1. rhombohedral Ta2NbW2C5 [R-3m]: GGA-PBEsol unit cell dimension a 3.112 Å, c-axis length 38.17 Å, mass density 13.74 g/cm³, average nearest-neighbor distance 2.188 Å, shortest Nb–neighbor distance in the first coordination shell 2.228 Å, longest center-to-vertex distance in the Nb coordination polyhedron 2.228 Å
2. ZrSiO4 [R-3m], at 8 GPa: GGA-PBE volume per atom 21.2 Å3/atom [experimental value: ZrSiO4 (I41/amd) at ambient pressure: volume 10.86 Å³/atom (diffraction)]
3. epsilon-cobalt monosilicide: SevenNet-0 (machine-learned potential) heat of formation -0.63 eV/atom [experimental value: formation enthalpy -24 kcal/mol (FeSi type)]
4. MgNi2O3 [P-3m1], -3% biaxial strain in the (0001) plane: rigid-ion Morse (force field) volume per atom 8.9 Å3/atom